Computed values

Compound, Symmetry, measured, Theory, Remark, Result
LaBiFe2O6 (lanthanum bismuth iron oxide), R32, "LaBiFe2O6 (orthorhombic perovskite, Pnma): band gap 2.17 eV (ceramic, UV-Vis-NIR diffuse reflectance)", BEEF-vdW, -, calculated energy band gap 0.00 eV
Lu2In2S (lutetium indium sulfide), R-3m, -, GGA-PBEsol, -, lowest ω_opt(Γ) (< 0 if imaginary) 47.49 cm-1
Ta-Ru-Pt-Ni compound TaRuPtNi, Pmmm, -, GGA-PBEsol, -, bulk resistivity at room temperature 19.1 micro-ohm cm
ordered Mg0.5Zn0.5Ga3, P4/mmm, -, BLYP, doubtful: it includes the strain energy of another functional's geometry, E_form 0.10 eV atom⁻¹